Simulation summary

GGA-PBEsol predicts that Y4Ag3Zn [P4/mmm] (-2% biaxial strain in the (001) plane) has a cell volume per atom of 22.3 A^3/atom.
r²SCAN gives AuGe4 [Ccce, no. 68] (+2.4% isotropic strain within the (010) plane) a unit cell dimension a of 6.099 Å, a b of 10.42 Å, a cell length c of 6.110 Å, a crystal density of 8.337 g cm⁻³, a ⟨dNN⟩ of 2.639 Å and a smallest first-neighbour distance of germanium of 2.621 Å.
r²SCAN gives SrScAuSe3 [P2_1/m, no. 11] a ⟨dNN⟩ (Sr site, 6-fold coordination) of 3.158 Å.
LDA gives CoNi2Li [P4/mmm, no. 123] (with the lattice vectors of CoNi2Zn) a net magnetic moment μ of 0.62 μB/atom.
GGA-PBEsol predicts that MgScZn [P4/nmm] has a density of electronic states g(E) within roughly 0.2 eV on either side of the Fermi level of 0.714 states/eV per atom, a G_VRH of 40.53 GPa, an E_VRH of 98.64 GPa, a single-crystal elastic constant C11 of 93.45 GPa, a single-crystal elastic constant C12 of 37.32 GPa and a single-crystal elastic constant C13 of 43.42 GPa.
HSE predicts that Co2Au5Si [Pbam, no. 55] has a calculated band gap Eg of 0.00 eV.
GGA-PBEsol predicts that Zn2AuAl [P4/mmm, no. 123] has a softest optical mode frequency at q = 0 (negative if unstable) of 62.77 1/cm.
GFN1-xTB (tight binding) predicts that CoNi3Si4 [Pmc2_1, no. 26] (-3% isotropic strain within the (001) plane) (remark: doubtful: it relaxed to a cell whose proportions differ from the given one's by over 8%) has a strain energy per atom of 10.88 meV per atom and a mean biaxial stress (tension positive) of -4.639 GPa.
GGA-PBEsol predicts that Pt2NiAgCo8 [P2/m, no. 10] (+1% axial strain in the [010] direction) has a calculated band gap Eg of 0.00 eV.
HSEsol gives LiFeBr2I2 [C2, no. 5] a net magnetic moment μ of 0.00 μB/atom.
GGA-PBEsol gives Mg2FeO4 [Cmmm, no. 65] (UUD spin structure) (remark: doubtful: the smearing may have much effect on the result) a ΔE vs. the FM-start solution of -0.367 meV per Fe atom.
PET-OMAD-S (machine-learned potential) predicts that pseudobrookite-type MgTi2O5 (-1.6% isotropic strain within the (010) plane) has a cell volume per atom of 11.1 A^3/atom. As measured, unstrained MgTi2O5 (Cmcm) has a volume of 11.37 Å³/atom (diffraction).
HSE predicts that Ba3In2O6 [I4/mmm, no. 139] (remark: doubtful) has a power reflection coefficient at 589 nm of 11.88 %.
GGA-PBEsol predicts that Rb2GeSe2O8 [R-3m, no. 166] has a directionally averaged hole effective mass (harmonic mean) of 2.313 m₀, a G_VRH of 21.74 GPa, an E_VRH of 56.03 GPa, a single-crystal elastic constant C11 of 76.40 GPa and a single-crystal elastic constant C12 of 30.18 GPa.
GGA-PBEsol predicts that Y2Ni3TlGe4 [P-4m2, no. 115] (remark: without LO-TO splitting) has a highest optical phonon frequency at Γ of 297 1/cm.
GGA-PBEsol predicts that alpha-WC (-1.5% isotropic strain within the (11-20) plane) has a cell volume per atom of 10.1 A^3/atom. As measured, unstrained WC (P-6m2) has a volume of 10.38 Å³/atom (diffraction).
GGA-PBEsol predicts that Ag2FeCuP2O8 [P-4, no. 81] (+3% axial strain in the [001] direction) has a net magnetic moment μ of 0.36 μB/atom.
r²SCAN predicts that HfTiAu2Cu2In2 [I-4] has a calculated band gap Eg of 0.00 eV.
GGA-PBEsol gives Ge4Sn2S3Se3 [Cm] a ⟨dNN⟩ (Ge site, 6-fold coordination) of 2.785 Å.
r²SCAN gives Ca2LaBiO6 [C2/m, no. 12] a ⟨dNN⟩ (Ca site, 5-fold coordination) of 2.413 Å.
vdW-DF-C09 predicts that RbTaCl6 [C2/m, no. 12] (remark: doubtful) has an electron effective mass m* of 1.42 m₀.
GGA-PBEsol gives LuGe [Cmcm, no. 63] a density of electronic states g(E) within roughly 0.2 eV on either side of the Fermi level of 0.431 states/eV per atom, a mean Fermi velocity ⟨vF⟩ of 5.286 10⁵ m/s, a G_VRH of 59.18 GPa, an E_VRH of 146.3 GPa, a Poisson's ratio νH in the Hill approximation of 0.236 and a polycrystalline longitudinal elastic wave velocity vl of 4.123 km/s.
r2SCAN+SOC gives pyrite-type PdSe2 ([110], [001] shear strain component = +3.6%) a strain energy per atom of 2.395 meV per atom and a stress in shear of 1.012 GPa.
r²SCAN predicts that ScSi2 [Cmcm, no. 63] has a crystal density of 3.314 g cm⁻³, a ⟨dNN⟩ of 2.572 Å, a unit cell dimension a of 3.741 Å, a b of 14.76 Å, a cell length c of 3.671 Å and a ⟨dNN⟩ (Si site, 8-fold coordination) of 2.714 Å.